Simulation summary

r²SCAN+rVV10 run on Pd2S (I-42d) finished: net magnetic moment = 0.00 μB per atom
DFT (r2SCAN) run on PrCd3(311) slab (Fm-3m) finished: surface energy = 0.87 J/m²
r²SCAN+DMFT at 600 K with a fixed double counting, paramagnetic run on Pd8Sb (I4/mmm) finished: paramagnet's gap by DMFT = 0.0 eV, mass enhancement by DMFT = 1.10, largest instantaneous local moment along one axis by DMFT = 0.64 μB, paramagnet's largest lasting local moment along one axis by DMFT = 0.00 μB
r²SCAN0 run on SiO2 (Ia-3d) finished: volume = 17.0 Å³ per atom [lab value: SiO2 (P3221): volume = 12.56 Å³/atom (diffraction)]